DFT results

We ran hybrid DFT (HSE06) on rhombohedral ordered AlP0.2As0.2Sb0.6 in R3m and found that its effective mass of electrons is 0.16 m0.
We ran vdW-DF2 on a sheet of TaSe2 in R-3m (2 layers) and found that its E_vac − EF is 5.08 eV. When TaSe2 (P63/mmc) is measured, the work function is 5.5 eV (film, 4 layers, in-situ ultraviolet photoemission).
When the tetragonal NpS2(001) surface in P4/nmm (7.5-Å-thick slab) is calculated with HISS (remark: doubtful: this k-mesh is coarse for a metal), the E_vac − EF is 5.65 eV.
When a neutral Cu vacancy (V_Cu) (site 2 of 3) in tetragonal La2Cu4AlSn3 in P-4m2 (vs. pure elements, 30 atoms/cell) is calculated with optB88-vdW (remark: doubtful: it includes the strain energy of another functional's geometry), the E_f is 0.47 eV.
When monoclinic CsMgTlTe2 in C2/m is calculated with DFT (r2SCAN), the effective mass of electrons is 0.60 m0.
When tetragonal Fe3Co3Pt2Ni2 in P4mm is calculated with DFT (r2SCAN), the elastic modulus C13 is 187.6 GPa, the elastic modulus C33 is 264.4 GPa, the elastic modulus C44 is 147.3 GPa, the largest single-site spin moment (m_max) is 3.115 μ_B, the Voigt-Reuss-Hill Poisson ratio ν_VRH is 0.313 and the polycrystalline longitudinal elastic wave velocity vl is 5.367 km s⁻¹.
When a neutral P vacancy (site 3 of 4) in HfZr3P4 in P3m1 (32-atom cell, from the pure elements) is calculated with DFT-PBEsol, the E_f is 3.96 eV.
When the tetragonal TiAu4(101) surface in I4/m (16.9-Å-thick slab) is calculated with SOGGA, the calculated band gap is 0.00 eV.
We ran TPSSh on neutral Si on the Ge site (Si_Ge) (next to 1 Ge, 2 Si and 1 Sn) in monoclinic ordered Sn0.0625Ge0.125Si0.8125 in Cm (cell size N_atoms = 32) and found that its calculated width of the largest electronic gap close to EF is 0.697 eV and its calculated HOMO-LUMO energy gap ΔEHL is 0.697 eV.
We ran DFT (r2SCAN) on Bi substituting for Co in Heusler Co2MnGa in Fm-3m (1 in 16) and found that its substitution energy E_sub is 2.58 eV.
When a Sb dopant on a Pd site (Sb_Pd) in cubic PdSe2 (1/8 substitution) is calculated with hybrid DFT (HSE06), the density of states N(E) averaged over approximately EF ± 0.4 eV is 0.420 states/eV per atom.
When an Al dopant on an In site (Al_In) in monoclinic ScIn2Hf4N7 in C2/m (1/4 substitution) is calculated with DFT (r2SCAN), the substitution energy E_sub is -2.43 eV.
We ran LAK on the (010) surface of MgAgInSe3 in Cm (4.2 Å film) and found that its electron affinity (EA) is 3.67 eV.
When the tetragonal AgZnVO4(100) surface in I-4 (10.1-Å-thick slab) is calculated with HISS, the calculated band gap is 4.62 eV.
When a neutral Ru vacancy (V_Ru) (next to 8 Ru and 4 W) in tetragonal W2Ru5Ir in I4/mmm (vs. pure elements, 32 atoms/cell) is calculated with DFT (r2SCAN), the E_f is 2.90 eV.
When a neutral Ti vacancy (site 1 of 3) in Ti5Co6Cu in C2/m (24-atom cell) is calculated with DFT (r2SCAN), the density of states N(E) averaged over approximately EF ± 0.4 eV is 0.622 states/eV per atom.
When orthorhombic CrRu2 in Pnma is calculated with DFT-PBEsol, the formation enthalpy is 0.08 eV atom⁻¹.
We ran DFT-PBEsol on MnFe3Co in I4mm and found that its unit-cell edge length a is 2.781 angstrom and its c is 14.07 angstrom.
When a Pt dopant on a vanadium site (Pt_V) in orthorhombic Mg3V2O8 in Cmce (1/4 substitution) is calculated with DFT-PBEsol (remark: doubtful: the cell isn't fully relaxed), the net spin magnetization integrated over the cell is 1 μ_B and the largest single-site spin moment (m_max) is 0.325 μ_B.
We ran HISS on the rhombohedral Ti2CSb(11-20) surface in R-3m (9.6-Å-thick slab) and found that its density of states N(E) averaged over approximately EF ± 0.2 eV is 0.385 states/eV per atom.
When the tetragonal Ti5Ru3(110) surface in P4/mmm (6.5-Å-thick slab) is calculated with DFT (r2SCAN), the mean nearest-neighbour (NN) spacing is 2.563 angstrom, the distance between the top and bottom atomic planes of the slab is 4.345 angstrom and the shortest interatomic distance is 2.539 angstrom.
We ran HSE12s on the tetragonal Zr2O(001) surface in P42/mnm (4.9-Å-thick slab) (remark: doubtful: it includes the strain energy of another functional's geometry) and found that its surface formation energy is 1.79 J/m^2.
When tetragonal LaYBi in I4/mmm is calculated with HSEsol+SOC, the density of states N(E) averaged over approximately EF ± 0.2 eV is 0.824 states/eV per atom.
We ran DFT (LDA) on the tetragonal Nb2Au(100) surface in P4/nmm (6.7-Å-thick slab) and found that its density of states N(E) averaged over approximately EF ± 0.2 eV is 1.117 states/eV per atom.
We ran hybrid DFT (HSE06) on the (010) surface of IrCo5 in Cm (3.8 Å film) and found that its calculated band gap is 0.00 eV.
We ran hybrid DFT (HSE06) on As substituting for Te (site 1 of 3) in Cd2Hg2STe3 in Pmm2 (1 in 12) and found that its calculated width of the largest electronic gap close to EF is 0.470 eV and its calculated HOMO-LUMO energy gap ΔEHL is 0.000 eV.
When the (010) surface of Cd4ZnSeTe4 in Cm (4.5 Å film) is calculated with hybrid DFT (HSE06), the VBM depth below vacuum is 5.96 eV.
When neutral P on the In site (P_In) (site 2 of 8) in rhombohedral ordered InP0.375As0.625 in R3m (vs. pure elements, 48 atoms/cell) is calculated with DFT (r2SCAN), the E_f is 2.62 eV.
When a neutral Cd vacancy (V_Cd) (site 1 of 3) in monoclinic ordered Mg0.25Cd0.75Te in Pm (cell size N_atoms = 32) is calculated with r2SCAN+rVV10 (remark: doubtful: the moment doesn't fit the electron count, so bands are partly filled on this k-mesh), the net spin magnetization integrated over the cell is 1.25 μ_B and the largest single-site spin moment (m_max) is 0.173 μ_B.
When monoclinic La5In3 in C2/c is calculated with optPBE-vdW, the density of states N(E) averaged over approximately EF ± 0.4 eV is 1.245 states/eV per atom.
When Mg2AgGaSe4 in I-42m is calculated with hybrid DFT (HSE06), the volume is 25.7 Å^3/atom.
We ran optB88-vdW on a neutral In vacancy (V_In) (site 1 of 4) in triclinic ordered In0.5Ga0.5P0.875As0.125 in P1 (vs. pure elements, 32 atoms/cell) (remark: doubtful: it includes the strain energy of another functional's geometry) and found that its E_f is 2.81 eV.